First-principles data

formula; space group; case; method; remark; top optical phonon [cm-1]; lab value
elemental nitrogen; P4₂/mnm; under an applied pressure of 2 GPa; r2SCAN+D3(BJ); without LO-TO splitting; 2420; N2 (Pa-3) at ambient pressure: highest zone-centre phonon = 2328 cm⁻¹ (Raman)
ScMoCr₄; F-43m; -; GGA-PBEsol; without LO-TO splitting; 414; -
Ni4CuAgAl6; C2/m; on the lattice of Ti4CuAgAl6; r²SCAN; without LO-TO splitting; 300; -
Tl₂SbBi; I-42d; -; GGA-PBEsol; without LO-TO splitting; 140; -
PtAg₅; Cmmm; -; HSE06; without LO-TO splitting; 166; -
TlBiSTe; R3m; in the KBiSTe lattice; HSE06; without LO-TO splitting; 179; -
carborundum; P4₂/mnm; -1% uniaxial deformation along [100]; GGA-PBEsol; without LO-TO splitting; 908; unstrained SiC (3-layer polytype, F-43m): highest zone-centre phonon = 795 cm⁻¹ (Raman)
CuBiZrS₄; Imma; -; r²SCAN; without LO-TO splitting; 337; -
AgCuIn₄; P4/mmm; -; r²SCAN; without LO-TO splitting; 164; -
TaW₃Ni₂; Fmm2; -; r²SCAN; without LO-TO splitting; 356; -
Nb₃Co₂Al₃; P-62m; -; r²SCAN; without LO-TO splitting; 333; -
H₂InBr₅; P1; -; HSE06+D3(BJ); without LO-TO splitting; 2430; -
PbPtO₄; I4₁md; in the SnPtO₄ lattice; GGA-PBEsol; without LO-TO splitting; 806; -
Mg₃Sc₂Fe; P4/mmm; -; r²SCAN; without LO-TO splitting; 294; -
Li₃Ga; Fm-3m; biaxially strained by -3.6% in the (110) plane, cell otherwise fixed; GGA-PBEsol; without LO-TO splitting; 439; -
Cu3Au-type VIr₃; -; +3% uniaxial deformation along [001]; SevenNet-l3i5 (machine-learned potential); without LO-TO splitting; 169; -